Simulation summary

[r2SCAN] Ir (Pm-3n): volume per atom = 14.8 Å³ per atom; vs measured: Ir (Fm-3m): volume 14.15 Å³/atom (diffraction)
[r2SCAN] GaAl15C4O16 (Pm): volume per atom = 12.5 Å³ per atom
[r2SCAN] hexagonal KTa2MoSi6N12 (P-62m): volume per atom = 12.2 Å³ per atom
[r2SCAN+rVV10] monoclinic ZnP6ON10 (C2/m): volume per atom = 10.2 Å³ per atom
[r2SCAN] AgO (I41/a): volume per atom = 13.4 Å³ per atom; vs measured: volume 13.31 Å³/atom (diffraction)
[r2SCAN] TiNi2Cd3 (Fd-3m): volume per atom = 16.0 Å³ per atom
[r2SCAN] monoclinic Ba8Ta16PoO23(PO4)16 (C2): volume per atom = 14.2 Å³ per atom
[r2SCAN] trigonal BaIr2O6 (P-31m): volume per atom = 15.1 Å³ per atom
[r2SCAN] monoclinic LiSi6N4 (Cc): volume per atom = 13.1 Å³ per atom
[r2SCAN] CsMg2RhTa3O11(OH) (P-1): volume per atom = 12.8 Å³ per atom
[r2SCAN+rVV10] La3RhTe2 (I4/mmm): volume per atom = 31.8 Å³ per atom
[r2SCAN+rVV10] IrZnAl2 (P4/mmm): volume per atom = 14.3 Å³ per atom
[r2SCAN+rVV10] monoclinic B7O2N5F2 (P21): volume per atom = 10.0 Å³ per atom
[r2SCAN+D4] SbTe5 (C2): volume per atom = 35.1 Å³ per atom
[r2SCANh] triclinic CuMg30AlTi8N32 (P1): volume per atom = 11.7 Å³ per atom
[r2SCAN] trigonal Ti2HgC (P-3m1): volume per atom = 15.0 Å³ per atom
[r2SCAN+rVV10] HfTi4Re3Cd2 (P4mm): volume per atom = 16.9 Å³ per atom
[r2SCAN] monoclinic NaSr5GeSe5 (Cm): volume per atom = 30.2 Å³ per atom
[r2SCAN+rVV10] cubic ordered MgTe0.875S0.125 (P-43m): volume per atom = 31.8 Å³ per atom
[r2SCAN] orthorhombic BaThO3 (Pnma): volume per atom = 18.3 Å³ per atom; vs measured: BaThO3 (Pm-3m): volume 17.98 Å³/atom (diffraction)
[MS2] L12 ScPt3: volume per atom = 15.4 Å³ per atom; vs measured: volume 15.45 Å³/atom (diffraction)
[r2SCAN] monoclinic Mg12Ni5Ti2O21 (C2): volume per atom = 9.6 Å³ per atom
[HSE06] monoclinic CsTlMgSnO4 (P21): volume per atom = 19.7 Å³ per atom
[r2SCAN] rhombohedral MgHfN2 (R-3m): volume per atom = 11.2 Å³ per atom